Calculated properties

hexagonal Hg$_{2}$U [P6/mmm], biaxial ε$_{∥}$ = +1.2%, (0001) plane
functional: PBEsol+SOC
magnetic moment per atom: 0.99 Bohr magnetons per atom

monoclinic Mo$_{2}$La$_{2}$C$_{3}$ [C2/m], biaxial ε$_{∥}$ = +1.5%, (100) plane
functional: DFT-PBEsol
remark: doubtful: the average over energy may be far from the value at the Fermi level itself, and can even change the other way
density of electronic states g(E) within roughly 0.2 eV on either side of the Fermi level: 0.406 states/eV per atom

Cu3PSe4 [Pmn21], +2% uniaxial strain along [100]
functional: evGW0@r2SCAN
remark: doubtful: the result may owe much to the strain of another method's geometry
calculated bandgap: 0.65 eV
observed: unstrained Cu3PSe4 (Pmn21): band gap = 1.35 eV (optical band gap)

Sn3ZrO [Pm-3m]
functional: vdW-DF2
density of electronic states g(E) within roughly 0.2 eV on either side of the Fermi level: 0.628 states/eV per atom
Hill shear modulus: 14.73 GPa
VRH Young's modulus: 40.64 GPa
elastic stiffness c11: 87.18 GPa
elastic stiffness c12: 40.69 GPa
elastic stiffness c44: 10.76 GPa

KAg2PCl6 [R3], +3% biaxial strain in the (0001) plane, other dimensions held
functional: hybrid DFT (HSE06)
electron effective mass: 0.89 m₀

rhombohedral NbSi$_{4}$C$_{5}$ [R3m]
functional: DFT-PBEsol
crystallographic density D$_{x}$: 3.986 g/cm3
average nearest-neighbor distance: 1.910 Å
a: 3.118 Å
c lattice constant: 39.38 Å
mean distance between the niobium site and the 4 closest atoms: 2.066 Å

tetragonal WZr$_{4}$ [I4/m]
functional: DFT-PBEsol
cell volume per atom: 20.7 Å^3/atom

tetragonal GaZn$_{2}$Cu$_{5}$ [I4/mmm], +1.2% uniaxial deformation along [110]
functional: DFT-PBEsol
density of electronic states g(E) within roughly 0.2 eV on either side of the Fermi level: 0.281 states/eV per atom
E(ε) − E(0): 0.596 meV/atom
tension-positive uniaxial stress: 1.110 GPa

NaRhS2 [P-3m1]
functional: hybrid DFT (HSE06)
lowest optical-branch frequency at the BZ center (negative for an imaginary mode): 124.3 cm-1

triclinic C$_{8}$H$_{12}$N$_{4}$ [P$\bar{1}$], under 1 GPa
functional: HSE06+D3(BJ)
cell volume per atom: 8.7 Å^3/atom
observed: C8H12N4 (P-1) at ambient pressure: volume = 9.86 Å³/atom (183 K, diffraction)

rhombohedral GaVO$_{3}$ [R3c]
functional: RPA@r2SCAN
formation enthalpy: -2.26 eV per atom

In5CN4 [I4/m], +2.25% biaxial strain in the (110) plane, other dimensions held
functional: DFT (r2SCAN)
density of electronic states g(E) within roughly 0.2 eV on either side of the Fermi level: 0.489 states/eV per atom
E(ε) − E(0): 14.80 meV/atom
average in-plane stress (tensile positive): 8.019 GPa

Cs3PO2S2 [Imm2]
functional: DFT-PBEsol
formation enthalpy: -1.60 eV per atom

alpha-MoTe$_{2}$, biaxial ε$_{∥}$ = +0.75%, (11$\bar{2}$0) plane
functional: vdW-DF3-opt2
remark: doubtful
electron effective mass: 0.52 m₀

hexagonal ordered NaCdGe$_{0.5}$Sn$_{0.5}$ [P$\bar{6}$m2]
functional: SevenNet-l3i5 (machine-learned potential)
lowest optical-branch frequency at the BZ center (negative for an imaginary mode): -53.74 cm-1

triclinic CrCa$_{2}$P$_{3}$ [P$\bar{1}$], biaxial ε$_{∥}$ = -2%, (001) plane
functional: DFT (LDA)
calculated bandgap: 0.00 eV